{"formula": "hexagonal barium vanadium trisulfide", "xc": "LDA", "net magnetization [Bohr magnetons per atom]": 0.15}
{"formula": "tetragonal CrAu4", "sg": "I4/m", "case": "+1% strain along the [100] axis, no transverse cell relaxation", "xc": "PBEsol", "net magnetization [Bohr magnetons per atom]": 0.76}
{"formula": "CaMnSe3", "sg": "I4/m", "xc": "vdW-DF-cx", "remark": "not the ground state", "net magnetization [Bohr magnetons per atom]": 0.00}
{"formula": "monoclinic chromous fluoride", "sg": "P2_1/c", "xc": "PBEsol", "net magnetization [Bohr magnetons per atom]": 1.33}
{"formula": "Ca4Fe6ReO16", "sg": "Fmm2", "xc": "r2SCAN", "net magnetization [Bohr magnetons per atom]": 0.04}
{"formula": "TiVO4", "sg": "Cm", "xc": "LDA", "net magnetization [Bohr magnetons per atom]": 0.17}
{"formula": "bcc elemental iron", "sg": "Im-3m", "xc": "LDA", "net magnetization [Bohr magnetons per atom]": 1.96, "expt.": "saturation moment per atom = 2.2 μB (bcc)"}
{"formula": "cubic La2FeAlO6", "sg": "Fm-3m", "xc": "HSE06", "net magnetization [Bohr magnetons per atom]": 0.30}
{"formula": "Sc2Fe2N3Cl3", "sg": "P-6m2", "xc": "r2SCAN", "remark": "not the ground state", "net magnetization [Bohr magnetons per atom]": 0.76}
{"formula": "Ruddlesden-Popper Sr3Fe2O6", "sg": "I4/mmm", "case": "biaxial ε∥ = +2.4%, (110) plane", "xc": "PBE", "net magnetization [Bohr magnetons per atom]": 0.79}
{"formula": "tetragonal MnRuCo2Pt2Ni2", "sg": "P4/mmm", "xc": "PBEsol", "net magnetization [Bohr magnetons per atom]": 1.10}
{"formula": "L12 Fe3Ge", "xc": "PBE", "net magnetization [Bohr magnetons per atom]": 1.60, "expt.": "saturation moment per atom = 1.65 μB (cubic)"}
{"formula": "cubic Mn21C6As2", "sg": "Fm-3m", "xc": "PBE", "net magnetization [Bohr magnetons per atom]": 0.66}
{"formula": "BiCrS2Br2", "sg": "Pmm2", "case": "+3.6% uniaxial strain along [010]", "xc": "vdW-DF2", "net magnetization [Bohr magnetons per atom]": 0.50}
{"formula": "trigonal Co2PCl", "sg": "P3m1", "xc": "PBEsol", "net magnetization [Bohr magnetons per atom]": 0.50}
{"formula": "orthorhombic FeCoPtNi", "sg": "Pmm2", "case": "under uniaxial strain of +1.6% in the [010] direction", "xc": "r2SCAN", "net magnetization [Bohr magnetons per atom]": 1.50, "expt.": "unstrained FeCoPtNi (alloy, Fm-3m): saturation moment per atom = 1.452 μB (50 K, isothermal magnetization)"}
{"formula": "trigonal Ba2ZrVS6", "sg": "P-3m1", "case": "lattice fixed to that of Sr2ZrVS6", "xc": "PBE", "net magnetization [Bohr magnetons per atom]": 0.06}
{"formula": "tetragonal Fe2Pd7Cu19", "sg": "P4mm", "xc": "PBE", "net magnetization [Bohr magnetons per atom]": 0.23}
{"formula": "orthorhombic TiFe6Si6", "sg": "Cmmm", "xc": "PBE", "remark": "doubtful", "net magnetization [Bohr magnetons per atom]": 0.00}
{"formula": "orthorhombic Na2HgFeF7", "sg": "Ima2", "xc": "PBE+U", "net magnetization [Bohr magnetons per atom]": 0.00}
{"formula": "Sr3VMn2O9", "sg": "R-3m", "xc": "r2SCAN", "net magnetization [Bohr magnetons per atom]": 0.47}
{"formula": "tetragonal Cu2Co2AsSb", "sg": "P4mm", "xc": "PBEsol", "net magnetization [Bohr magnetons per atom]": 0.00}
{"formula": "trigonal TiVS4", "sg": "P-3m1", "xc": "LDA", "net magnetization [Bohr magnetons per atom]": 0.00}
{"formula": "monoclinic PdCrO2", "sg": "C2/m", "case": "under uniaxial strain of -3% in the [010] direction", "xc": "revPBE", "net magnetization [Bohr magnetons per atom]": 0.00}
{"formula": "SnReSe4", "sg": "P3m1", "case": "at 2 GPa", "xc": "LDA", "net magnetization [Bohr magnetons per atom]": 0.12}
{"formula": "AgCrSeTe", "sg": "R3m", "case": "+3% biaxial strain in the (0001) plane, other dimensions held", "xc": "r2SCAN", "net magnetization [Bohr magnetons per atom]": 0.75}
{"formula": "cubic RuNi2Ge", "sg": "Fm-3m", "case": "lattice fixed to that of RuNi2Cd", "xc": "MS2", "net magnetization [Bohr magnetons per atom]": 0.47}
{"formula": "B2 PdMn", "xc": "r2SCAN", "remark": "not the ground state", "net magnetization [Bohr magnetons per atom]": 2.29}
{"formula": "tetragonal Fe2CoNi", "sg": "P4/mmm", "case": "biaxial ε∥ = +1%, (001) plane", "xc": "LDA", "net magnetization [Bohr magnetons per atom]": 1.19}
{"formula": "Na3MnCPO7", "sg": "P21/m", "xc": "mBJ", "net magnetization [Bohr magnetons per atom]": 0.38}
{"formula": "B2 platinum manganese", "xc": "LDA", "remark": "not the ground state", "net magnetization [Bohr magnetons per atom]": 2.08}
{"formula": "tetragonal MnFeCo3Ni3", "sg": "P-4m2", "case": "under an applied pressure of 12 GPa", "xc": "PBEsol", "net magnetization [Bohr magnetons per atom]": 1.26}